orthorhombic TmAu3 in Pmmn, orthorhombic was studied in r2SCAN+rVV10, where its lattice parameter along the a axis equals 4.937 angstrom, its unit-cell edge length b equals 6.012 angstrom and its cell length c equals 5.067 angstrom. As measured, TmAu3 (Pmmn) has a = 5.068, b = 6.03, c = 4.93 Å (diffraction, on the paper's own axes).
demicheleite-(I) (BiSI) in Pnma was studied in GGA-PBE (remark: it relaxed far from the starting structure), where its lattice parameter along the a axis equals 8.853 angstrom, its unit-cell edge length b equals 4.196 angstrom and its cell length c equals 11.349 angstrom. Experimentally, it has a = 8.516, b = 4.176, c = 10.264 Å (powder, 300 K, synchrotron XRD, on the paper's own axes).
spinel-type potassium tetracyanocadmate was studied in vdW-DF2, where its lattice parameter along the a axis equals 13.005 angstrom. In experiments on it, a = 12.87 Å (H1_1 (spinel type), diffraction).
Within GGA-PBE, CsSmGeSe4 in P212121 is found to have a lattice parameter along the a axis of 6.873 angstrom, a unit-cell edge length b of 7.180 angstrom and a cell length c of 18.824 angstrom. In experiments on it, a = 6.707, b = 7.067, c = 18.334 Å (298 K, diffraction, on the paper's own axes).
Within GGA-PBE, orthorhombic bismuth selenoiodide in Pnma, orthorhombic (remark: it relaxed far from the starting structure) is found to have a lattice parameter along the a axis of 8.806 angstrom, a unit-cell edge length b of 4.252 angstrom and a cell length c of 12.190 angstrom. As measured, BiSeI (Pnma) has a = 8.707, b = 4.22, c = 10.584 Å (on the paper's own axes).
Within vdW-DF2, orthorhombic potassium trihydrogen selenite in Pbcn, orthorhombic is found to have a lattice parameter along the a axis of 16.272 angstrom, a unit-cell edge length b of 6.391 angstrom and a cell length c of 6.500 angstrom.
tetragonal LaAgSb2 in P4/nmm, tetragonal was studied in BLYP, where its lattice parameter along the a axis equals 4.512 angstrom and its cell length c equals 11.404 angstrom. As measured, it has a = 4.39, c = 10.84 Å (tetragonal high-temperature phase).
Within vdW-DF2, chalcopyrite copper aluminum telluride is found to have a lattice parameter along the a axis of 6.282 angstrom and a cell length c of 12.388 angstrom. Experiment gives it a = 6.023, c = 11.923 Å (chalcopyrite, 300 K, X-ray powder diffraction).
Within HSE, rock-salt CaTe in Fm-3m is found to have a lattice parameter along the a axis of 6.381 angstrom. Experimentally, CaTe (Fm-3m) has a = 6.345 Å (rocksalt).
Within GGA-PBEsol, triclinic Rb2In2(Te4O10)(TeO3)2 in P-1, triclinic is found to have a lattice parameter along the a axis of 5.780 angstrom, a unit-cell edge length b of 7.569 angstrom, a cell length c of 11.080 angstrom, an angle between the b and c axes of 78.92 °, a lattice parameter β of 89.71 ° and a γ of 71.61 °.
Within r2SCAN+D4, orthorhombic Re3B in Cmcm, orthorhombic is found to have a lattice parameter along the a axis of 2.892 angstrom, a unit-cell edge length b of 9.324 angstrom and a cell length c of 7.265 angstrom. Measurements on it find a = 2.89, b = 9.313, c = 7.258 Å (diffraction, on the paper's own axes).
Within BLYP, AlB2-type hafnium diboride is found to have a lattice parameter along the a axis of 3.158 angstrom and a cell length c of 3.554 angstrom. Experimentally, HfB2 (P6/mmm) has a = 3.141 Å (hexagonal).
Within B3LYP, monoclinic Li2SO4·H2O in P2_1, monoclinic is found to have a lattice parameter along the a axis of 5.518 angstrom, a unit-cell edge length b of 4.904 angstrom, a cell length c of 8.241 angstrom and a lattice parameter β of 107.59 °. When Li2SO4·H2O (P21) is measured, a = 5.448, b = 4.834, c = 8.141 Å (single crystal, 90 K, single-crystal X-ray diffraction, on the paper's own axes).
orthorhombic Ba3Ho2P4S16 in Pbcn, orthorhombic was studied in optB88-vdW, where its lattice parameter along the a axis equals 19.137 angstrom, its unit-cell edge length b equals 10.264 angstrom and its cell length c equals 12.637 angstrom. In the lab, it shows a = 19.088, b = 10.248, c = 12.565 Å (293 K, diffraction, on the paper's own axes).
Within HSEsol, tetragonal neodymium ditelluride in P4/nmm, tetragonal is found to have a lattice parameter along the a axis of 4.436 angstrom and a cell length c of 9.036 angstrom. In experiments on it, a = 4.413, c = 9.026 Å (diffraction).
chalcopyrite cadmium germanium phosphide was studied in revPBE+D3, where its lattice parameter along the a axis equals 5.715 angstrom and its cell length c equals 10.711 angstrom. Experiment gives CdGeP2 (I-42d) a = 5.741, c = 10.775 Å.